DFT results

Calculations on NbBi (space group I41md) (-0.8% biaxial strain in the (001) plane) with PET-MAD-S 1.6 (machine-learned potential) yield a volume of 22.9 Å³/atom. With GGA-PBE, we obtain for orthorhombic Nb-Cr-Al compound NbCrAl (space group Amm2) a volume of 14.9 Å³/atom. Calculations on infinite-layer CaFeO₂ (space group P4/mmm) with GGA-PBE yield a volume of 12.0 Å³/atom. In the lab, CaFeO2 (P4/mmm) shows a volume of 12.69 Å³/atom (diffraction). With rev-vdW-DF2, we obtain for trigonal CdGeSb₂Te₅ (space group P3m1) (-0.75% equibiaxial strain in (0001)) a volume of 30.1 Å³/atom. With GGA-PBEsol, we obtain for Ru2CoIrSi8 (space group R3m) a volume of 14.3 Å³/atom. Calculations on PtNi3 (space group P2/m) with MACE-MPA-0 (machine-learned potential) yield a volume of 12.5 Å³/atom. Calculations on 2H-molybdenum(IV) telluride (space group P6₃/mmc) with vdW-DF-cx yield a volume of 25.1 Å³/atom. In experiments on it, the volume is 24.96 Å³/atom (diffraction). Calculations on Zn2SSe (space group P3m1) (-1.2% biaxial strain in the (0001) plane) with SevenNet-0 (machine-learned potential) yield a volume of 21.6 Å³/atom. With PET-MAD-S 1.6+D3(BJ) (machine-learned potential), we obtain for rhombohedral ordered InP₀.₄Sb₀.₆ (space group R3m) (-0.75% equibiaxial strain in (112̄0)) a volume of 30.3 Å³/atom. With GGA-PBEsol, we obtain for monoclinic ordered Na₀.₅Li₀.₅AgIn₂S₄ (space group C2) (+4.5% equibiaxial strain in (001)) a volume of 25.3 Å³/atom. With MACE-MPA-0 (machine-learned potential), we obtain for trigonal ordered Ta₀.₅Nb₁.₅VN₃ (space group P3m1) (+1.5% equibiaxial strain in (0001)) a volume of 10.5 Å³/atom. Calculations on tetragonal GeAs₂S₂Te₂ (space group I4̄m2) with GGA-PBEsol yield a volume of 22.7 Å³/atom. With PBE+D3(BJ), we obtain for BiVS4 (space group P-6m2) (+1.2% uniaxial strain along [1-100]) a volume of 20.0 Å³/atom. Calculations on monoclinic elemental selenium (space group C2/m) with GGA-PBE yield a volume of 23.2 Å³/atom. Experiment gives Se (P21/c) a volume of 30.28 Å³/atom (diffraction). With PET-MAD-S 1.6+D3(BJ) (machine-learned potential), we obtain for rock-salt silver monobromide (space group Fm3̄m) a volume of 23.7 Å³/atom. In experiments on it, the volume is 24.07 Å³/atom (diffraction). With GGA-PBEsol, we obtain for tetragonal Fe-Pt-Ni compound FePt₂Ni₉ (space group P4/mmm) a volume of 11.3 Å³/atom.